When rhombohedral NaInSe2 (space group R-3m) is calculated with PBEsol, the volume is 23.8 Å³ per atom. Experiment gives NaInSe2 (R-3m) a volume of 23.79 Å³/atom (diffraction).

When a Hg dopant on an Al site (site 5 of 5) in trigonal GaAl5N3As3 (space group P3m1) (5% Hg doping) is calculated with PBEsol, the density of states within about 0.4 eV of the Fermi level is 0.105 states/eV per atom.

We ran rev-vdW-DF2 on an I dopant on a Se site in hexagonal WMo3Se2Te6 (space group P-6m2) (site fraction 1/6) and found that its lattice constant a is 3.487 Å, its lattice constant c is 27.73 Å, its mean distance from the doped site to its 3 nearest neighbours is 2.809 Å and its change in volume per atom is 0.971 %.

When tetragonal VFePd3Ni3 (space group P-4m2) is calculated with rSCAN, the net magnetic moment is 0.81 μB per atom.

When trigonal WSSe (space group P-3m1) is calculated with r2SCAN+D3(BJ), the hole mass (harmonic mean over directions) is 0.748 m_e.

We ran HSE06@PBE on monoclinic InGa2Al2As4P (space group Cm) and found that its calculated band gap is 1.44 eV.

When orthorhombic Hf2CSi (space group Pmn2_1) is calculated with PET-MAD-S 1.6 (machine-learned potential), the lowest optical phonon at the zone centre (negative if imaginary) is 89.73 cm⁻¹.

We ran PBE on a neutral Zn vacancy in wurtzite ZnO (space group P63mc) (36-atom cell) and found that its mean outward shift of the defect site's first shell of neighbours is 0.213 Å and its largest shift of a host atom is 0.231 Å.